First-principles data

Task: estimate the DFT-PBEsol result for GaAgY (P6_3/mmc, #194).
Answer: average volume per atom 20.4 A^3/atom

Task: estimate the BEEF-vdW result for Sr2Fe3O5 (Cmmm).
Answer: average volume per atom 14.0 A^3/atom

Q: What does DFT (LDA) give for LiBF4 (Cmcm, #63) (remark: doubtful: it relaxed to a cell whose proportions differ from the given one's by over 8%)?
A: The average volume per atom is 9.1 A^3/atom.
In the lab, LiBF4 (P3121) shows a volume of 12.67 Å³/atom (200 K, diffraction).

Task: estimate the DFT-HSE06 result for C15b SnCu4Mg (-2% biaxial strain parallel to (001)).
Answer: average volume per atom 14.3 A^3/atom